In experiments on Ru (hcp, P63/mmc), the bulk modulus is 327 GPa. With MACE-MPA-0 (machine-learned potential), we obtain for fcc ruthenium a bulk modulus of 322 GPa.
With PET-MAD-S 1.6 (machine-learned potential), we obtain for SnBi2Se4 (space group I-4m2, no. 119) an average volume per atom of 29 Å³ per atom.
Calculations on GeSi3C3Sn (space group P3m1) (at 1.5 GPa) with LDA (VWN) yield an average DOS within approximately ±0.2 eV of the Fermi level of 0.225 states/eV per atom.
With AM05, we obtain for rutile iridium oxide an average DOS within approximately ±0.2 eV of the Fermi level of 0.475 states/eV per atom.
Calculations on rutile MoO2 (space group P42/mnm) with PBEsol yield a spin polarization P close to the Fermi level of 31.42 % and a maximum local spin moment of 1.658 μ_B.
Calculations on Pb4SnTe5 (space group I4/mmm) with PBE yield an average volume per atom of 35 Å³ per atom.
Measurements on unstrained Tl2SnCl6 (Fm-3m) find a volume of 27.53 Å³/atom (diffraction). With PBEsol, we obtain for thallium hexachlorostannate (space group Fm-3m, no. 225) (ε_biax = -3.6% in the (001) plane) an average volume per atom of 26 Å³ per atom.
With MACE-MPA-0 (machine-learned potential), we obtain for MnFe6Pd (space group P4/mmm, no. 123) a polycrystalline shear modulus in the Voigt-Reuss-Hill approximation of 65.79 GPa, an aggregate Young's modulus Y (VRH) of 172.6 GPa, a C11 of 268.3 GPa, a C12 of 54.50 GPa, a C13 of 136.4 GPa and a C33 of 184.9 GPa.
With r2SCAN, we obtain for AuCuSn2 (space group Imm2, no. 44) (ε_biax = +2% in the (010) plane) an average DOS within approximately ±0.4 eV of the Fermi level of 0.342 states/eV per atom.
When ZnTe (P63mc) is measured, the volume is 27.59 Å³/atom (diffraction). With PBE+D3(BJ), we obtain for wurtzite ZnTe (space group P63mc) an average volume per atom of 28 Å³ per atom.
Calculations on NbTa2C3 (space group P-3m1, no. 164) with PBE yield an average DOS within approximately ±0.2 eV of the Fermi level of 0.330 states/eV per atom.
Calculations on CaSrTi2O6 (space group Pmm2, no. 25) (ε_biax = -0.5% in the (001) plane) with rigid-ion Morse (force field) (remark: doubtful) yield a strain energy of 0.519 meV atom⁻¹ and a mean in-plane stress σ_∥ (positive = tensile) of -1.419 GPa.
With PBEsol, we obtain for a two-dimensional crystal of germanium selenide (+0.8% in-plane biaxial strain) a strain energy of 0.957 meV atom⁻¹ and an average in-plane stress (tensile positive) of 0.542 N/m.
Calculations on PtNi3Si4 (space group Pm, no. 6) (ε_biax = +2.4% in the (010) plane) with MACE-MPA-0 (machine-learned potential) yield a strain energy of 6.759 meV atom⁻¹ and a mean in-plane stress σ_∥ (positive = tensile) of 3.474 GPa.
Calculations on GaB3N3P (space group Pmm2, no. 25) (at 2 GPa) with HSE06@PBE yield a computed minimum vertical band gap of 2.595 eV.
With r2SCAN, we obtain for Y2Fe2AlSb (space group Amm2, no. 38) a computed band gap E_g of 0.0 eV.
With revPBE+D3(BJ), we obtain for Al3As2Sb (space group P3m1, no. 156) a computed minimum vertical band gap of 0.896 eV.
Calculations on Au3Ag3Sn2 (space group P4mm) (at 10 GPa) with r2SCAN yield an average volume per atom of 18 Å³ per atom.
Calculations on CoZn (space group P-6m2, no. 187) with SCAN yield a magnetization M of 0.9 μB per atom.
Calculations on a two-dimensional crystal of ordered GaSe0.5S0.5 (uniaxially strained by +1% along a shortest lattice vector) with HSE06 (remark: doubtful) yield an ionization potential of 6.4 eV.
Calculations on PbZnSSe (space group R3m, no. 160) (same cell size and shape as CdZnSSe) with HSE06@PBE yield a computed band gap E_g of 0.6 eV.
With PBEsol+D3, we obtain for LiH2OCl (space group Cmcm, no. 63) a m_e* of 0.45 m₀.
With PBE, we obtain for AuGaAlP3 (space group P3m1, no. 156) an average DOS within approximately ±0.2 eV of the Fermi level of 0.337 states/eV per atom.
With LDA, we obtain for Zr2Al3C4 (space group P63/mmc) an average DOS within approximately ±0.4 eV of the Fermi level of 0.114 states/eV per atom.
Calculations on CdZn2Se3 (space group P3m1, no. 156) (under uniaxial strain of +0.5% in the [11-20] direction) with PBE yield a computed band gap E_g of 0.7 eV.
With PBE, we obtain for ZrSiN2O (space group Cc, no. 9) (same cell size and shape as TiSiN2O) a nearest-neighbor distance averaged over all atoms of 1.715 angstrom and an average Zr-site bond length (4 nearest neighbors) of 2.058 angstrom.
Calculations on Hf2SiN3 (space group C2/m, no. 12) with PET-OMat-S (machine-learned potential) (remark: without LO-TO splitting) yield a highest optical phonon frequency at Γ of 665 cm^-1.
Calculations on B3AlIn2N6 (space group P31m, no. 157) with PBEsol (remark: without LO-TO splitting) yield a highest optical phonon frequency at Γ of 1093 cm^-1.
In the lab, AlAs (zinc blende, F-43m) shows a highest zone-centre phonon of 363 cm⁻¹ (Raman). With AM05, we obtain for AlAs (space group Pa-3) (remark: without LO-TO splitting) a highest optical phonon frequency at Γ of 349 cm^-1.
Calculations on BaSnO2S (space group P4/mmm, no. 123) (at 3 GPa) with PBEsol yield an average volume per atom of 17 Å³ per atom.
With PW91, we obtain for zinc blende gallium nitride (ε_biax = +1.2% in the (110) plane) a frequency of the lowest Γ-point optical mode (negative values denote imaginary frequencies) of 534.9 cm^-1.
Calculations on WReSe2Te2 (space group P-6m2, no. 187) with PBE+D3(BJ) yield a magnetization M of 0.0 μB per atom.